r²SCAN+D4 run on cobalt(II,III) oxide (Fd-3m, #227) (remark: with HSE06's ε∞) finished: highest zone-centre mode frequency (LO/TO splitting included) = 715 cm^-1
optB86b-vdW run on orthorhombic heptachromium tricarbide finished: ΔHf = -0.2 eV per atom [observed: formation enthalpy = -149.2 kJ/mol (298 K, adiabatic oxygen combustion calorimetry)]